Simulation summary

At the r2SCAN+D3 level, SbSe2 (C2/m, #12) (orbitals: Sb Se) shows a calculated band gap of the free-standing monolayer of 1.37 eV. According to HSE06, AlZnON (Pmc21, #26) has a calculated direct band gap of 3.88 eV. According to a hybrid's calculation of manganese's light (HSE06 ΔSCF on r2SCAN+U's structure, scaled to measurement), AlCa2O3Cl (P4/nmm, #129) has a photon energy of Mn(II) emission of 1.7 eV. At the r2SCAN level, Nd3B2N4 (Immm, #71) (remark: 4f moments left out) shows a net magnetic moment μ of 0.00 μB/atom. At the the study of doping limits (r2SCAN+rVV10, against HSE06's band edges) level, In5CuTe8 (P-42m, #111) shows a p-type pinning energy relative to the VBM of 0.46 eV and an n-type doping limit below the conduction band minimum of 0.199 eV. According to r2SCAN+rVV10, SnAg2K2Se4 (P2/c, #13) has a formation energy of -0.75 eV/atom. At the HSE06 level, CdAl4Sb4Te (R3m) shows a calculated electronic band gap of 1.82 eV. At the r2SCAN level, the (112) surface of ZnNbTi2 (I4/mmm, #139) shows an E_vac − E_F of 4.36 eV.